Simulation summary

Q: What does DFT (PBEsol) give for CaCoS2O8 (C2/m) (spins parallel)?
A: The volume is 12.2 Å³/atom.

Task: estimate the DFT (PBEsol) result for Sn2Ag5 (P-1) (biaxial ε∥ = -0.8%, (010) plane).
Answer: volume 18.6 Å³/atom

Q: What does r2SCAN+SOC give for Zn4AgBa5 (P4/mmm)?
A: The volume is 33.9 Å³/atom.

Q: What does rVV10 give for Cl (Pbca)?
A: The volume is 26.2 Å³/atom.
In the lab, Cl (Cmce) shows a volume of 27.89 Å³/atom (55 K, diffraction).

Q: What does DFT (r2SCAN) give for RuHfTa6 (Cmmm)?
A: The volume is 17.8 Å³/atom.

Task: estimate the DFT (PBEsol) result for Cu8Li (I4/mmm).
Answer: volume 11.3 Å³/atom

Task: estimate the vdW-DF3-opt2 result for Pd5GeP (P4/mmm).
Answer: volume 15.0 Å³/atom

Q: What does DFT (r2SCAN) give for Cd3Mg2S3Se2 (Imm2) (ε_[001] = +1%, uniaxial)?
A: The volume is 25.6 Å³/atom.

Q: What does SevenNet-0 (machine-learned potential) give for Sc3Co4Hg (R-3m)?
A: The volume is 15.4 Å³/atom.

Task: estimate the GFN1-xTB (tight binding) result for CdBe4Se5 (P3m1).
Answer: volume 19.1 Å³/atom

Task: estimate the DFT (PBEsol) result for W5Zr4Ta (P4/mmm).
Answer: volume 17.9 Å³/atom

Q: What does BEEF-vdW give for CuAgB2Se4 (I-4)?
A: The volume is 18.9 Å³/atom.